Calculated properties

According to r2SCAN, In substituting for Zr in Sn2ZrTiO6 (R3m) (1 in 4) (remark: doubtful: it includes the strain energy of another functional's geometry) has a ΔE_sub of 6.59 eV.

According to rev-vdW-DF2, GeBrI (P3m1) has a cell length a of 4.135 Å, a c-axis length of 6.561 Å, a density ρ of 4.775 g/cm^3, an average nearest-neighbor distance of 2.903 Å and an average interlayer spacing of 6.561 Å.

According to PET-MAD-S 1.6 (machine-learned potential), ZrTi5N6(100) (C2/m, #12) (film thickness 12.8 Å) has a surface energy σ of 1.61 J m⁻².

According to PBEsol, Ag2Mg3Zn (P63/mmc) has an elastic stiffness constant C33 of 109.2 GPa, an elastic stiffness constant C44 of 27.52 GPa, an ω_max(Γ) of the simulation cell of 412.6 cm^-1, a Poisson's ratio from the Hill-averaged bulk and shear moduli of 0.301, a vL (polycrystal) of 4.028 km s⁻¹ and a polycrystalline shear wave velocity of 2.149 km s⁻¹.

According to PBEsol, ZrCuSiAs(100) (P4/nmm, #129) (film thickness 3.6 Å) has a N(E) within ~0.2 eV of EF of 0.684 states/eV per atom.

According to LDA, the Al(Zn) defect in ZnSiN2 (zinc silicon nitride) (P3m1, #156) (1 in every 9 substituted) has a cell length a of 3.030 Å, a c-axis length of 5.125 Å, a ⟨dNN⟩ (dopant site, 4-fold coordination) of 1.863 Å and a lattice volume change on a per-atom basis of -0.278 %.

At the PBE level, the N(O) defect (site 4 of 4) in LaYNb2O8 (C2, #5) (1 in every 16 substituted) (remark: doubtful) shows a largest single-site spin moment (m_max) of 0.465 Bohr magnetons.

According to PBEsol, Ge substituting for Ti in HfTiN2 (Pmmn) (1 in 8) has a N(E) within ~0.4 eV of EF of 0.329 states/eV per atom.

According to PBEsol, the C(N) defect in Ge3N4 (trigermanium tetranitride) (I-43d, #220) (1 in every 16 substituted) has a ΔE_sub of 2.52 eV.

According to PW91, the (11-20) surface of Sn4PbS3Te2 (R3m) (4.3 Å film) has an E_vac − E_VBM of 4.64 eV.

According to PBEsol, Cu2GaInO4(11-20) (P-3m1, #164) (film thickness 4.7 Å) has an E_vac − E_VBM of 4.68 eV.

According to HSE06, the neutral V(Sc) defect in ordered Sc0.5In0.5N (C2/m, #12) (supercell of 32 atoms) (remark: doubtful: the moment doesn't fit the electron count, so bands are partly filled on this k-mesh) has a theoretical largest eigenvalue gap in the neighborhood of the Fermi level of 2.278 eV, a theoretical energy gap between occupied and unoccupied states of 0.000 eV, a net spin magnetic moment per cell of 1.253 Bohr magnetons and a largest single-site spin moment (m_max) of 0.359 Bohr magnetons.

At the r2SCAN level, the neutral V(Cu) defect in stannite-type copper zinc tin sulphide (supercell of 32 atoms) shows an average outward relaxation of the first-neighbor shell around the defect of -0.043 Å and a maximum atomic displacement in the host lattice of 0.061 Å.

According to PBEsol, the Al(Ge) defect (site 5 of 5) in Ge5Si7 (P3m1, #156) (20% Al substitution) has a cell length a of 3.871 Å, a c-axis length of 19.71 Å, a ⟨dNN⟩ (dopant site, 4-fold coordination) of 2.503 Å and a lattice volume change on a per-atom basis of 0.528 %.

According to PBEsol, Ga3PAs2 (P3m1, #156) has a cell length a of 3.949 Å, a c-axis length of 9.672 Å, a density ρ of 4.957 g/cm^3, an average nearest-neighbor distance of 2.400 Å and a minimum interatomic distance of 2.358 Å.

In the lab, Mo0.5W0.5Se2 (monolayer, P63/mmc) shows an optical gap of 1.57 eV (monolayer, 300 K, photoluminescence). According to HSEsol, a sheet of WMoSe4 (Pmma) (1 layer) (remark: doubtful: the step to a band edge, which was taken from another method's bands, may not hold here) has a theoretical energy band gap of 2.10 eV.

Measurements on NiSi2 (Fm-3m) find a work function of 5.03 eV. According to PBE, fluorite-type nickel disilicide(111) (film thickness 15.6 Å) has an electron work function of 4.51 eV.

At the PBEsol level, ordered Sn0.25Si0.75(100) (P2/m, #10) (22.8 Å layer with hydrogen surface passivation) shows an E_vac − E_VBM of 4.28 eV.

At the r²SCAN+D3(BJ) level, orthorhombic perovskite cadmium metastannate(001) (film thickness 8.3 Å) (remark: doubtful: it includes the strain energy of another functional's geometry) shows a surface energy σ of 1.61 J m⁻².

At the PET-OMat-S (machine-learned potential) level, the neutral V(Pd) defect (6-fold site) in LaPd5 (P6/mmm, #191) (in the palladium-rich limit, using a cell of 36 atoms) shows a defect formation enthalpy ΔHf of 0.96 eV.

At the LDA level, ordered ZnS0.5Se0.5(11-20) (R3m, #160) (film thickness 7.9 Å) shows a surface energy σ of 0.64 J m⁻².

According to r2SCAN, the Mo(Ti) defect in hexagonal titanium diboride (1 in every 8 substituted) has a ΔE_sub of 2.09 eV.

According to PBEsol, Hg2Zn2SeSTe2 (Pm, #6) (remark: doubtful: it includes the strain energy of another functional's geometry) has a ΔEf of -0.28 eV atom⁻¹.

At the PBEsol level, the neutral V(Rh) defect (site 1 of 2) in Rh5PtB6 (R32, #155) (supercell of 24 atoms) shows a N(E) within ~0.4 eV of EF of 0.305 states/eV per atom.

At the PBEsol level, AlCu(110) (P4/mmm, #123) (film thickness 14.0 Å) shows an average nearest-neighbor distance of 2.557 Å, a film thickness (nucleus to nucleus) of 12.31 Å and a minimum interatomic distance of 2.506 Å.

According to PBEsol, the Bi(Se) defect (next to 3 Hg and 1 Zn) in HgZn5Se2Te4 (P3m1, #156) (1 in every 6 substituted) has a cell length a of 4.244 Å, a c-axis length of 21.18 Å, a ⟨dNN⟩ (dopant site, 4-fold coordination) of 2.740 Å and a lattice volume change on a per-atom basis of 1.368 %.

According to PBE, the C(N) defect in W2AlN (P63/mmc, #194) (1 in every 8 substituted) has a ΔE_sub of 0.25 eV.

At the PET-OMat-S (machine-learned potential) level, FeCo2Si6 (P-3m1) shows a ΔEf of -0.38 eV atom⁻¹.

At the HSE06@PBE level, a sheet of In2TeSe (Cm) (2 layers) shows an E_vac − E_VBM of 5.65 eV.

At the PET-MAD-S 1.6 (machine-learned potential) level, GaAlB2N4 (P3m1, #156) shows a ΔEf of -0.85 eV atom⁻¹.

At the PBE level, N substituting for O (next to 1 Zr) in Pb2ZrTiO6 (Pm) (1 in 18) shows a ΔE_sub of 5.03 eV.

At the WC level, the (001) surface of ZnWO4 (P2/c) (12.3 Å film) shows an E_vac − E_CBM of 4.98 eV.